Simulation summary

ordered WSe₀.₂₅Te₁.₇₅ in Pm, monoclinic, nanosheet, 1 ML by PBE+D3(BJ) → enthalpy of formation -0.06 eV/atom
IrZr₂(101) surface in I4/mcm, tetragonal, 8.5 Å slab by PET-OMAD-S (machine-learned potential) → surface energy σ 1.81 J m⁻²
W₃Ge₂Si₄ in C2/m, monoclinic by GGA-PBE (remark: doubtful: it includes the strain energy of another functional's geometry) → enthalpy of formation -0.13 eV/atom
ZrSn2Se3S3, sheet by GGA-PBE (remark: doubtful: it includes the strain energy of another functional's geometry) → alloy formation energy referenced to the corresponding ZrSn₂S₆ and ZrSn₂Se₆ sheets -6.238 meV per atom
Ag₃Cu in Pm-3m, cubic by PET-MAD-S 1.6 (machine-learned potential) → ΘD (elastic) 280.2 K
β-Ge₃N₄(0001) surface, 7.7 Å slab by GGA-PBEsol → E_vac − E_CBM 5.24 eV
costibite CoSbS by GGA-PBE → density of states N(E) averaged over approximately EF ± 0.4 eV 0.248 states/eV per atom
Nb₂TaZr₂N₅ in Imm2, orthorhombic by SevenNet-0 (machine-learned potential) → average volume per atom 11.6 Å^3/atom
ordered InAs₀.₂₅Sb₀.₇₅ in R3m, rhombohedral, Vac(Sb)⁰ defect (site 3 of 3), supercell size: 32 atoms, reference: pure elements by MACE-MPA-0 (machine-learned potential) → formation energy E_f 1.67 eV
Zn₃CdS₂O₂ in Amm2, orthorhombic by GGA-PBEsol → ρ_calc 4.934 g/cm^3, average nearest-neighbor distance 2.080 angstrom, lattice constant a 3.618 angstrom, lattice parameter b 9.110 angstrom, c 8.264 angstrom, average distance between O and its 4 nearest neighbours 2.043 angstrom
NiFe₄(110) surface in I4/m, tetragonal, 8.8 Å slab by GGA-PBEsol → work function 4.16 eV
zinc-blende InP by GGA-PBEsol → computed bandgap 0.59 eV; vs observed: band gap 1.42 eV (zincblende)
SiGe₃As₄O₂ in P1, triclinic by MACE-MPA-0 (machine-learned potential) → GH 21.54 GPa, aggregate Young's modulus Y (VRH) 51.57 GPa, highest zone-center phonon frequency of the computed cell 696.2 cm⁻¹, ΔE_mix vs. Cmc21 Si₂As₂O and Cmc21 Ge₂As₂O 2.553 meV per atom, polycrystalline Poisson's ratio ν (Hill average) 0.197, longitudinal sound velocity vl (polycrystalline) 3.628 km/s
Ta₂HfC₃(001) surface in I4/mmm, tetragonal, 20.2 Å slab by r²SCAN+SOC → density of states N(E) averaged over approximately EF ± 0.2 eV 0.312 states/eV per atom
Ag₃AsS₄ in P-43m, cubic by DFT-LDA (remark: doubtful) → density of states N(E) averaged over approximately EF ± 0.4 eV 0.161 states/eV per atom
NaNO₂(100) surface in Imm2, orthorhombic, 8.9 Å slab by LAK → computed bandgap 2.70 eV; vs observed: bulk NaNO2 (Imm2): optical gap 3.22 eV (77 K, optical absorption onset)
MgCsBr₃ in R-3m, rhombohedral by PBEsol+D3(BJ) → electron effective mass 0.37 mₑ
L10 NiCo(110) surface, 6.9 Å slab by GGA-PBEsol → surface energy σ 2.77 J m⁻²
TiCoSb in R3m, Te substituting for Sb, under -2% of biaxial strain in the (111) plane (on the ordered crystal's own axes), 1 in 8 by GGA-PBEsol → computed largest gap near EF 1.010 eV, computed electronic gap between occupied and empty levels 0.000 eV
ZrHf₃C₂N₂ in Pmm2, orthorhombic by r²SCAN → density of states N(E) averaged over approximately EF ± 0.4 eV 0.188 states/eV per atom
stannite InZn₂CuSe₄, Cu(Se)⁰ defect, supercell size: 32 atoms, reference: pure elements by GGA-PBE (remark: doubtful: it includes the strain energy of another functional's geometry) → formation energy E_f 3.58 eV
Na2ScCPO7 in P21/m, Ge substituting for P, 1 in 4 by GGA-PBE → lattice constant a 5.338 angstrom, lattice parameter b 6.802 angstrom, c 9.205 angstrom, average distance from the dopant site to its 4 nearest neighbors 1.767 angstrom, per-atom volume change ΔV/V0 0.580 %
ordered NiGe₀.₅Si₀.₅ in Pmm2, orthorhombic by MACE-MPA-0 (machine-learned potential) (remark: without LO-TO splitting) → highest-frequency Γ mode without LO–TO splitting 323 cm⁻¹
GaAl₃Ag₄Se₄Te₄ in C2, monoclinic by r²SCAN (remark: doubtful: it includes the strain energy of another functional's geometry) → ΔE_mix vs. I212121 AgAlSeTe and I212121 AgGaSeTe 0.526 meV per atom